RbSb(SO4)F2 (Pna21): calculated and measured properties

Volume. Calculations give 16.14 Å³/atom with r2SCAN meta-GGA. In the lab it is 15.97 Å³/atom (diffraction).